| Formula | Symmetry | Case | Method | Remark | Result | measured |
|---|---|---|---|---|---|---|
| LiV$_3$O$_8$ | #11 | - | r2SCANh | - | maximum phonon frequency at Γ with the non-analytical term correction 1097 cm⁻¹ | - |
| Nd$_2$Ti$_2$O$_7$ | #4 | - | PBE0 | - | ΔE$_f$ -3.47 eV per atom | - |
| RbY(TeO$_3$)$_2$ | #62 | on the r2SCAN structure | an optimally tuned hybrid with spin-orbit coupling | - | theoretical direct gap E$_g$^dir 5.30 eV | - |
| NaMnF$_3$ | #62 | - | BLYP | - | bulk modulus 58 GPa | - |
| Hf2Au | I4/mmm | - | DFT (r2SCAN) | - | energy of cohesion 5.88 eV per atom | - |
| alpha-BiTaO$_4$ | - | - | PBE0 | of the electrons alone, at long wavelengths | refractive index (RI) 2.22; birefringence 0.0475 | - |
| bixbyite In$_2$O$_3$ | #206 | - | DFT-PBE | - | cell parameter a 10.286 Å | a = 10.117 Å (cubic bixbyite) |
| L10 FePt | P4/mmm | - | DFT-PBEsol | - | unit-cell parameter c 3.627 Å | a = 2.72, c = 3.72 Å (tetragonal, primitive tetragonal cell, X-ray powder diffraction) |
| V$_5$Ge$_3$ | #140 | - | DFT-PBEsol | - | ΔE$_f$ -0.44 eV per atom | formation enthalpy = -331.8 kJ/mol (tetragonal, 298 K) |
| MgIn2S4 | Imma | - | HSE06+D3 | - | effective isotropic shear modulus μ 29.7 GPa; isotropic Young's modulus 79.5 GPa; isotropic Poisson's ratio 0.339 | - |
| hexagonal CrH | P63/mmc | - | rev-vdW-DF2 | - | effective isotropic shear modulus μ 161 GPa; isotropic Young's modulus 400 GPa; isotropic Poisson's ratio 0.240; C11 442 GPa; C12 173 GPa; C13 149 GPa | - |
| Cs$_2$MgGe$_3$Se$_8$ | #19 | on the r2SCAN+rVV10 structure | HLE17 | - | theoretical band gap E$_g$ 1.92 eV | band gap = 2.04 eV (orthorhombic) |
| InAs | - | - | DFT (r2SCAN) | - | theoretical band gap E$_g$ 0.06 eV | band gap = 0.35 eV (zincblende, 298 K, direct) |
| 1T-TiS$_2$ | - | - | r2SCAN+rVV10 | - | cell parameter a 3.411 Å; unit-cell parameter c 5.740 Å | a = 3.407, c = 5.695 Å (CdI2 type, single crystal, X-ray diffraction) |
| aluminate sodalite Ca$_4$Al$_6$WO$_{16}$ | #217 | - | LAK | - | effective isotropic shear modulus μ 37.7 GPa; isotropic Young's modulus 99.3 GPa; isotropic Poisson's ratio 0.318; C11 117 GPa; C12 77.6 GPa; C13 77.6 GPa | - |
| Ni31Si12 | P321 | - | revPBE | - | Ni spin moment 0.00 μ_B | - |
| Pb$_2$NbO$_2$(SeO$_3$)$_2$Cl | #4 | - | DFT-PBEsol | - | cell parameter a 8.572 Å; cell length b 5.405 Å; unit-cell parameter c 10.717 Å; beta 111.95 ° | - |
| RbTiO(PO$_4$) | #33 | - | DFT (LDA) | - | theoretical direct gap E$_g$^dir 3.25 eV | optical gap = 3.44 eV (along a, polarized transmission) |
| Mn$_2$Al$_3$Si$_3$O$_{11}$(OH)$_3$ | #11 | - | optB88-vdW | - | atomic volume 9.2 Å³/atom | volume = 9.33 Å³/atom (diffraction) |
| zinc-blende ZnS | F-43m | - | r2SCAN0 | - | maximum phonon frequency at Γ with the non-analytical term correction 355 cm⁻¹; zone-centre longitudinal optic mode frequency 355 cm⁻¹ | zone-centre LO phonon = 352 cm⁻¹ (cubic, 300 K) |
| C11b MoSi$_2$ | - | - | DFT-PBE | - | ΔE$_f$ -0.49 eV per atom | formation enthalpy = -31.48 kcal/mol (298 K) |
| Zn$_3$As$_2$ | #137 | - | HSE06+D3 | - | theoretical band gap E$_g$ 0.61 eV | Zn3As2 (α): band gap = 0.93 eV (298 K) |
| CoPS$_3$ | #12 | - | r2SCAN0 | - | theoretical band gap E$_g$ 4.17 eV | - |
| BaSm2CuO5 | Pnma | - | hybrid DFT (HSE06) | 4f levels left out | theoretical band gap E$_g$ 3.65 eV | - |